According to rev-vdW-DF2, RuPtP2F2 [P3m1, trigonal] (at 1.5 GPa) has a cell parameter a of 3.408 Å, a length of lattice vector c of 9.553 Å, a theoretical density of 6.844 g/cm³ and a mean nearest-neighbor separation of 2.283 Å. At the r2SCAN level, Ta2Nb5VN8 [P3m1] (at 3 GPa) shows a cell parameter a of 3.131 Å, a length of lattice vector c of 23.74 Å, a theoretical density of 8.152 g/cm³, a mean nearest-neighbor separation of 1.948 Å, a minimum first-shell coordination distance d_min of V of 1.846 Å and a d_max from V to its first coordination shell of 1.911 Å. At the r2SCAN level, ordered W0.5Mo0.5N [Cc, monoclinic] shows a cell parameter a of 5.740 Å, a b-axis lattice constant of 10.04 Å, a length of lattice vector c of 5.658 Å, a theoretical density of 12.54 g/cm³, a mean nearest-neighbor separation of 2.155 Å and a conventional-cell β of 90.01 °. According to r2SCAN, ordered Ta0.2Nb0.8N [C2/m, monoclinic] (at 5 GPa) has a cell parameter a of 10.36 Å, a b-axis lattice constant of 3.051 Å, a length of lattice vector c of 7.717 Å, a theoretical density of 9.695 g/cm³, a mean nearest-neighbor separation of 2.155 Å and a minimum first-shell coordination distance d_min of Nb of 2.167 Å. At the PBE level, PdNi [P-6m2, hexagonal] (spins ferromagnetic) shows a cell parameter a of 2.706 Å, a length of lattice vector c of 4.225 Å, a theoretical density of 10.23 g/cm³ and a mean nearest-neighbor separation of 2.628 Å. Measurements on Si3N4 (amorphous) find a density of 3.1 g/cm³. According to PBE, willemite-II silicon nitride [I-43d, cubic] has a cell parameter a of 6.488 Å, a theoretical density of 3.412 g/cm³ and a mean nearest-neighbor separation of 1.756 Å. According to PBEsol, MnRhNiSn [F-43m, cubic] (+3% biaxial strain in the (111) plane) has a cell parameter a of 6.196 Å, a theoretical density of 9.375 g/cm³, a mean nearest-neighbor separation of 2.574 Å, a minimum first-shell coordination distance d_min of Ni of 2.553 Å, a d_max from Ni to its first coordination shell of 2.726 Å and a lattice strain perpendicular to the (111) planes of -1.951 %. According to PBEsol, Li4SrSe2I2 [P4/mmm, tetragonal] (-2% uniaxial strain along [110]) has a cell parameter a of 4.642 Å, a length of lattice vector c of 11.34 Å, a theoretical density of 3.582 g/cm³, a mean nearest-neighbor separation of 2.663 Å, a minimum first-shell coordination distance d_min of Se of 2.461 Å and a d_max from Se to its first coordination shell of 2.461 Å. According to PBEsol, ordered Na0.25Li0.75H2N [C2, monoclinic] (at 4.5 GPa) has a cell parameter a of 7.397 Å, a b-axis lattice constant of 9.549 Å, a length of lattice vector c of 4.657 Å, a theoretical density of 1.496 g/cm³, a mean nearest-neighbor separation of 1.296 Å and a minimum first-shell coordination distance d_min of N of 1.029 Å. At the LDA level, ordered Sn0.5Ge0.5S [Cm, monoclinic] (+1.5% biaxial strain in the (001) plane) shows a cell parameter a of 6.865 Å, a b-axis lattice constant of 3.931 Å, a length of lattice vector c of 6.688 Å, a theoretical density of 4.995 g/cm³, a mean nearest-neighbor separation of 2.603 Å and a d_max from S to its first coordination shell of 2.948 Å. Experimentally, Sr4PtO6 (R-3c) has a = 9.748, c = 11.879 Å (diffraction). According to PBEsol, Sr4PtO6 [R-3c, rhombohedral] has a cell parameter a of 9.696 Å, a length of lattice vector c of 11.86 Å, a theoretical density of 6.619 g/cm³ and a mean nearest-neighbor separation of 2.239 Å. According to r2SCAN, Nb2CN [P4/mmm, tetragonal] (-1% biaxial strain in the (001) plane) has a cell parameter a of 3.113 Å, a length of lattice vector c of 4.467 Å, a theoretical density of 8.125 g/cm³, a mean nearest-neighbor separation of 2.201 Å, a minimum first-shell coordination distance d_min of C of 2.201 Å and a d_max from C to its first coordination shell of 2.233 Å. According to PBEsol, FeCo2Ni [P4/mmm] has a cell parameter a of 3.473 Å, a length of lattice vector c of 3.503 Å, a theoretical density of 9.134 g/cm³, a mean nearest-neighbor separation of 2.456 Å, a minimum first-shell coordination distance d_min of Co of 2.456 Å and a d_max from Co to its first coordination shell of 2.466 Å. In the lab, Li2SrSiO4 (P3121) at ambient pressure shows a = 5.023, c = 12.457 Å. According to PBEsol, lithium strontium orthosilicate [P3121, trigonal] (at 5 GPa) has a cell parameter a of 4.927 Å, a length of lattice vector c of 12.26 Å, a theoretical density of 3.743 g/cm³, a mean nearest-neighbor separation of 1.812 Å, a minimum first-shell coordination distance d_min of Li of 1.889 Å and a d_max from Li to its first coordination shell of 1.969 Å. According to LDA, LiAg2 [P2/m, monoclinic] (+1.5% uniaxial strain along [010]) has a cell parameter a of 4.635 Å, a b-axis lattice constant of 2.900 Å, a length of lattice vector c of 6.795 Å, a theoretical density of 8.219 g/cm³, a mean nearest-neighbor separation of 2.654 Å and a minimum first-shell coordination distance d_min of Li of 2.626 Å. At the r2SCAN level, ordered Ta0.5Nb0.5O2 [P21/c, monoclinic] (+1.5% uniaxial strain along [100]) shows a cell parameter a of 5.816 Å, a b-axis lattice constant of 4.906 Å, a length of lattice vector c of 5.748 Å, a theoretical density of 7.912 g/cm³, a mean nearest-neighbor separation of 2.007 Å and a minimum first-shell coordination distance d_min of O of 2.004 Å. Measurements on Li2SO4 (P21/c) find a = 8.474 Å (diffraction, on the paper's own axes). Measurements on unstrained Li2SO4 (α, monoclinic, P21/c) find a density of 2.221 g/cm³ (293 K). At the r2SCAN level, β-lithium sulfate [P21/c, monoclinic] (-1.5% uniaxial strain along [010]) shows a cell parameter a of 8.491 Å, a b-axis lattice constant of 4.871 Å, a length of lattice vector c of 8.258 Å, a theoretical density of 2.246 g/cm³, a mean nearest-neighbor separation of 1.604 Å and a minimum first-shell coordination distance d_min of S of 1.478 Å. In the lab, PtSn4 (Ccce) shows a = 6.404, b = 11.309, c = 6.365 Å (single crystal, 100 K, single-crystal X-ray diffraction, on the paper's own axes). At the PBEsol level, PtSn4 [Ccce, orthorhombic] (+2% biaxial strain in the (001) plane) shows a cell parameter a of 6.554 Å, a b-axis lattice constant of 11.59 Å, a length of lattice vector c of 6.325 Å, a theoretical density of 9.261 g/cm³, a mean nearest-neighbor separation of 2.795 Å and a minimum first-shell coordination distance d_min of Sn of 2.795 Å. Experimentally, unstrained BaLaCo2O6 (P4/mmm) has a = 3.9, c = 7.716 Å (X-ray powder diffraction). At the PBEsol level, BaLaCo2O6 [P4/mmm, tetragonal] (-2% biaxial strain in the (001) plane) shows a cell parameter a of 3.773 Å, a length of lattice vector c of 7.769 Å, a theoretical density of 7.358 g/cm³, a mean nearest-neighbor separation of 2.052 Å, a minimum first-shell coordination distance d_min of Ba of 2.668 Å and a d_max from Ba to its first coordination shell of 2.810 Å. According to PBEsol, ordered Sn1.5Ge0.5SiN4 [Pm, monoclinic] (+1.5% biaxial strain in the (010) plane) has a cell parameter a of 8.371 Å, a b-axis lattice constant of 3.159 Å, a length of lattice vector c of 8.428 Å, a theoretical density of 5.072 g/cm³, a mean nearest-neighbor separation of 1.852 Å and a minimum first-shell coordination distance d_min of N of 1.749 Å. According to PBE+D3(BJ), In3Ga5Te3Se5 [P3m1] (+0.8% biaxial strain in the (11-20) plane) has a cell parameter a of 3.999 Å, a length of lattice vector c of 33.18 Å, a theoretical density of 5.346 g/cm³, a mean nearest-neighbor separation of 2.592 Å, a minimum first-shell coordination distance d_min of Se of 2.539 Å and a d_max from Se to its first coordination shell of 2.658 Å. According to PBEsol, Zn3S2Se [P3m1, trigonal] (-1.5% biaxial strain in the (0001) plane) has a cell parameter a of 3.790 Å, a length of lattice vector c of 19.09 Å, a theoretical density of 4.743 g/cm³, a mean nearest-neighbor separation of 2.325 Å, a minimum first-shell coordination distance d_min of S of 2.304 Å and a d_max from S to its first coordination shell of 2.321 Å. According to rev-vdW-DF2, GeSb2STe3 [R3m, rhombohedral] has a cell parameter a of 4.189 Å, a length of lattice vector c of 39.91 Å, a theoretical density of 6.003 g/cm³ and a mean nearest-neighbor separation of 2.899 Å. At the PBEsol level, Ba2HfTiO6 [P4/mmm] (at 1.5 GPa) shows a cell parameter a of 4.064 Å, a length of lattice vector c of 8.062 Å, a theoretical density of 7.444 g/cm³, a mean nearest-neighbor separation of 2.160 Å and a mean bond length between the Ti site and its 6 nearest neighbours of 2.001 Å.